Simulation summary

Q: What does r2SCAN meta-GGA give for BeNi3Hf2 (P63/mmc, no. 194)?
A: The average volume per atom is 13.1 Å^3/atom.

Task: estimate the r2SCAN+rVV10 result for Rb2O (rubidium monoxide) (I41/amd, no. 141).
Answer: average volume per atom 33.6 Å^3/atom
In experiments on Rb2O (Fm-3m), the volume is 25.52 Å³/atom (diffraction).